Simulation summary

Crystal; Space group; Case; Functional; Remark; Result; experiment
MgCaF4; P4/mmm; +2% (100) biaxial strain; DFT (PBE); -; "lattice parameter c 5.423 Å; theoretical density 3.130 g/cm3; mean nearest-neighbour distance 2.251 Å; shortest Mg–X distance (X in the first shell) 2.214 Å; longest Mg bond length in the first coordination shell 2.268 Å; relative change in the (100) interplanar spacing -1.856 %"; -
SnSiO4; C2; -; DFT (PBE); -; calculated energy band gap 2.68 eV; -
trigonal Te; P3_121; ε_[1-100] = -2%, uniaxial; MACE-MPA-0+D3(BJ) (machine-learned potential); doubtful: it relaxed to a cell whose proportions differ from the given one's by over 8%; cell volume per atom 30.7 A^3/atom; unstrained Te (P3121): volume = 33.99 Å³/atom (diffraction)
WHfLi2O6; P4/m; -; DFT (PBEsol); without LO-TO splitting; highest optical phonon frequency at Γ 883 cm^-1; -
half-Heusler PdScSb; F-43m; -; DFT-LDA; -; cell volume per atom 20.3 A^3/atom; -
Al4P2AsSb; Pmm2; ε_[100] = +0.5%, uniaxial; DFT (PBE); -; "lattice constant a 4.075 Å; unit-cell parameter b 8.122 Å; lattice parameter c 5.720 Å; theoretical density 3.215 g/cm3; mean nearest-neighbour distance 2.455 Å; shortest Al–X distance (X in the first shell) 2.425 Å"; -
TiTa2V5C4; P3m1; -; DFT (PBEsol); -; density of states within about 0.4 eV of the Fermi energy 0.645 states/eV per atom; -
Ni; -; -; DFT (PBE); -; cell volume per atom 10.9 A^3/atom; volume = 10.94 Å³/atom (293 K, diffraction)
wurtzite ZnTe; P63mc; -3% uniaxial strain along [0001]; DFT (PBEsol); -; strain energy 7.783 meV per atom; -
ordered Hf0.5Zr0.5C; R-3m; +0.8% (11-20) biaxial strain; PET-OMAD-S (machine-learned potential); -; "strain energy 2.146 meV per atom; average of the two in-plane principal stresses (tension taken as positive) 3.517 GPa"; -
GeBi2STe3; -; sheet; HSE06 hybrid DFT; doubtful; IP 4.67 eV; -
NiBi2Te4; -; sheet; HSE06 hybrid DFT; doubtful: this k-mesh is coarse for a metal; vacuum work function 4.48 eV; -